DFT results

- HgZn2SeTe2 [#44]: DFT (r2SCAN) electron effective mass 0.07 m_0
- Rb2PdAsP [P21/m], -1.2% biaxial strain in the (001) plane: DFT (r2SCAN) minimum optical phonon frequency ω_min at the Γ point (imaginary modes negative) 53.64 cm^-1
- Mo8NbW [P-1]: PET-OMat-S (machine-learned potential) (remark: without LO-TO splitting) highest Γ-point phonon frequency 261 cm^-1
- HfO2 [Pbcn], on the lattice of TiO2: DFT (r2SCAN) avg. NN distance r_NN 1.967 Å, mean distance d_avg of the 6 nearest atoms from the Hf site 2.037 Å
- Na2LaYSe4 [#10]: DFT (r2SCAN) cell volume per atom 27 Å³/atom
- Zn4HgSTe4 [#160]: MACE-MPA-0 (machine-learned potential) minimum optical phonon frequency ω_min at the Γ point (imaginary modes negative) 22.03 cm^-1
- Ca2LaTaO6 [#12]: r²SCAN+D3(BJ)-ATM cell volume per atom 14 Å³/atom
- LaYTl2S4 [#10], +2.4% biaxial strain parallel to (001): DFT (r2SCAN) elastic strain energy 8.527 meV atom⁻¹, average in-plane normal stress (+ tensile, − compressive) 1.999 GPa
- Cu2Al2SO3 [#8]: DFT (r2SCAN) cell volume per atom 11 Å³/atom
- Y2TiIn2 [#71], constrained to the Y2ScIn2 lattice: LDA (VWN) magnetic moment 0.3 μB/atom
- ZrTiZn4 [F-43m], +0.75% biaxial strain in the (001) plane: DFT (r2SCAN) density ρ 6.994 g/cm3, avg. NN distance r_NN 2.697 Å, shortest Ti–neighbor distance in the first coordination shell 2.982 Å, longest Ti bond length in the first coordination shell 3.138 Å, lattice strain perpendicular to the (001) planes -0.497 %
- La6InAgZn4 [#139], constrained to the Y6InAgZn4 lattice: DFT (r2SCAN) theoretical bandgap 0.0 eV
- SiGe [P-6m2], +0.5% biaxial strain in the (0001) plane: Tersoff (force field) elastic strain energy 0.661 meV atom⁻¹, average in-plane normal stress (+ tensile, − compressive) 0.989 GPa
- SrZrP2O8 [P-3]: DFT-PBEsol density ρ 3.655 g/cm3, avg. NN distance r_NN 1.677 Å, lattice parameter a 5.245 Å, c-axis length 7.034 Å, mean distance d_avg of the 6 nearest atoms from the Zr site 2.058 Å
- Y3PS2 [#164]: DFT (r2SCAN) ρ(300 K) 20 μΩ cm
- In4Ga3As7 [#160]: DFT (r2SCAN) lattice parameter a 4.187 Å, c-axis length 72.02 Å, density ρ 5.435 g/cm3, avg. NN distance r_NN 2.528 Å
- calcium wolframate [#88]: mBJ theoretical bandgap 5.2 eV
- Ti2Sn [#194], under 4 GPa pressure: vdW-DF3-opt2 (remark: doubtful: the average over energy may be far from the value at the Fermi level itself, and can even change the other way) DOS within ~0.2 eV of E_F 0.581 states/eV per atom
- C5H3ClN2O2 [#1], under 6 GPa pressure: SevenNet-0+D3(BJ) (machine-learned potential) cell volume per atom 9 Å³/atom; vs experimental value: C5H3ClN2O2 (P1) at ambient pressure: volume 11.50 Å³/atom (100 K, diffraction)
- NbIrP [P-62m]: hybrid DFT (HSE06) cell volume per atom 14 Å³/atom
- Al2AsSb [#160], ε_[11-20] = -1%, uniaxial: DFT (r2SCAN) mean lateral strain ε_lat 0.237 %
- RbLiH2Cl4 [I422]: PBEsol+D3(BJ) enthalpy of formation -1.5 eV atom⁻¹
- Ti4Pd3PtGe4 [#215]: rev-vdW-DF2 mixing energy relative to TiPtGe and TiPdGe in the F-43m structure 0.928 meV atom⁻¹
- Al5AsSb4 [#119]: PET-OMAD-S (machine-learned potential) (remark: without LO-TO splitting) highest Γ-point phonon frequency 341 cm^-1